Calculated properties

| Compound | Space group | System | Functional | Result | lab value |
|---|---|---|---|---|---|
| IrCuAl2 | Cmme | +2.4% biaxial strain in the (010) plane | DFT (PBE) | near-Fermi-level density of states (DOS, window half-width ≈ 0.2 eV) 0.095 states/eV per atom | - |
| L10 PtZn | - | biaxial ε_∥ = +2%, (001) plane | PET-OMat-S (machine-learned potential) | volume 14.8 Å³ per atom | unstrained PtZn (P4/mmm): volume 14.40 Å³/atom (diffraction) |